First-principles data

formula  space group  system  method  result  experimental value
indium gallium aluminum phosphide (In3Ga2AlP6)  Pm  -  GW (G0W0@PBE)  calculated band gap 1.58 eV  -
PdNiGeSi  Pmc21  -  r²SCAN  formation energy -0.39 eV/atom  -
Al3Ga3As4Sb2  Cm  -  GGA-PBE  formation energy -0.32 eV/atom  -
nickel thallium sulfide (Ni2TlS2)  I4/mmm  (100) slab, slab thickness = 3.7 Å  GGA-PBEsol  calculated band gap 0.00 eV  bulk Ni2TlS2 (ThCr2Si2-type tetragonal, I4/mmm): band gap = 0 eV (metallic, no gap)
lanthanum yttrium oxide (La5YO9)  R3  neutral oxygen-site vacancy (V_O) (site 5 of 5), 30-atom host supercell, chemical potentials taken from the elemental phases  MACE-MPA-0 (machine-learned potential)  formation energy 5.85 eV  -
L12 Pd3Pt  -  -  r²SCAN  shear modulus (Hill average) 48.71 GPa; Young's modulus (Hill average) 135.6 GPa; energy of mixing from Pt and Pd in the Fm-3m structure -29.09 meV/atom; Poisson's ratio (Hill average) 0.392; longitudinal speed of sound in a polycrystal 4.387 km/s; transverse speed of sound in a polycrystal 1.850 km/s  -
rock-salt KCl  Fm-3m  (001) surface, 12.4 Å film  GGA-PBEsol  calculated smallest direct gap 5.029 eV  bulk KCl (NaCl type, Fm-3m): band gap = 8.5 eV
sodium carbide (NaC)  I41/acd  (110) slab, slab thickness = 7.1 Å  GGA-PBEsol  ionization potential 4.93 eV  -